CsVN2 (No. 227) was studied in HSE06, where its theoretical bandgap equals 1.29 eV. Within TASK, CaNi3Zn2 (No. 191) (with the lattice vectors of CaNi3Al2) is found to have a theoretical bandgap of 0.00 eV. LaAg2Al2 (I4/mmm) (+0.75% biaxial strain in the (110) plane) was studied in HSE06, where its theoretical bandgap equals 0.00 eV. D022 TaAl3 (I4/mmm) (-0.5% biaxial strain in the (100) plane) was studied in rSCAN, where its theoretical bandgap equals 0.00 eV. As measured, unstrained TaAl3 (I4/mmm) has a band gap of 0 eV (metallic, no gap). Within GW (G0W0@PBEsol), InGa2AlP4 (I-4) is found to have a theoretical bandgap of 2.21 eV. Y2ZrNiCu2Al3 (No. 38) was studied in HSE06 (remark: doubtful: it relaxed to a cell whose proportions differ from the given one's by over 8%), where its theoretical bandgap equals 0.00 eV. Cu2SiS3 (Imm2) (-0.75% biaxial strain in the (010) plane) was studied in DD-PBE0, where its theoretical bandgap equals 1.15 eV. Experimentally, unstrained Cu2SiS3 (Cc) has a band gap of 2.56 eV (powder). Within r2SCAN, MoRu2Ni (P-6m2) (at 4.5 GPa) is found to have a theoretical bandgap of 0.00 eV. TaRh2B4 (No. 71) (uniaxial [001] strain of -0.75%) was studied in HISS, where its theoretical bandgap equals 0.00 eV. Within DD-r2SCANH, Mg2Cd2SeS3 (P1) is found to have a theoretical bandgap of 3.43 eV. Within CAM-B3LYP, NaH2N (No. 5) is found to have a theoretical bandgap of 6.39 eV. Within HSE06+D3(BJ), Na2HOCl (No. 99) is found to have a theoretical bandgap of 5.73 eV. Within evGW0@r2SCAN, Be2Zn3S4Se (No. 119) (shear strain of +3.6% between the [100] and [001] directions) is found to have a theoretical bandgap of 4.22 eV. Within optB86b-vdW, Mg3Sc2Au2Zn (No. 115) is found to have a theoretical bandgap of 0.00 eV. Within r2SCAN50, LaGaSe2 (No. 166) is found to have a theoretical bandgap of 3.62 eV. chalcopyrite CuBSe2 (I-42d) (-4.5% biaxial strain in the (100) plane, other dimensions held) was studied in HSE06, where its theoretical bandgap equals 2.00 eV.